[PBE+D3(BJ)] orthorhombic HfTe5 (space group #63), -2% biaxial strain in the (010) plane: volume = 30.7 Å³/atom; vs experimental value: unstrained HfTe5 (Cmcm): volume = 32.95 Å³/atom (diffraction)
[PBE+D3(BJ)] trigonal ReMoS3Se (space group #156): volume = 17.5 Å³/atom
[DFT (PBE)] rhombohedral FeBiO3, at 3 GPa: volume = 12.4 Å³/atom; vs experimental value: FeBiO3 (R3c) at ambient pressure: volume = 12.46 Å³/atom (298 K, diffraction)
[MACE-MPA-0 (machine-learned potential)] monoclinic Zn3MgO4 (space group #8), -2.4% biaxial strain in the (100) plane: volume = 12.0 Å³/atom
[EAM (force field)] trigonal Cu2NiCo2 (space group #156): volume = 11.4 Å³/atom
[MACE-MPA-0 (machine-learned potential)] orthorhombic TaHf2GeO8 (space group #25), at 1.5 GPa: volume = 10.9 Å³/atom
[PET-MAD-S 1.6+D3(BJ) (machine-learned potential)] tetragonal AlGa4P5 (space group #82): volume = 20.0 Å³/atom
[PET-OMAD-S+D3(BJ) (machine-learned potential)] trigonal MoWS3Se (space group #156): volume = 17.0 Å³/atom
[SevenNet-l3i5 (machine-learned potential)] VSiC2 (space group P63mc): volume = 10.8 Å³/atom
[RPBE] tetragonal TaAlO4 (space group #115), at 1.5 GPa: volume = 10.2 Å³/atom; vs experimental value: TaAlO4 (C2/m) at ambient pressure: volume = 11.73 Å³/atom (diffraction)
[DFT (PBEsol)] AuAg2Cu2In7 (space group P2), at 4 GPa: volume = 19.0 Å³/atom
[DFT (PBEsol)] monoclinic NbO2 (space group #12): volume = 13.3 Å³/atom; vs experimental value: NbO2 (I41/a): volume = 11.69 Å³/atom (diffraction)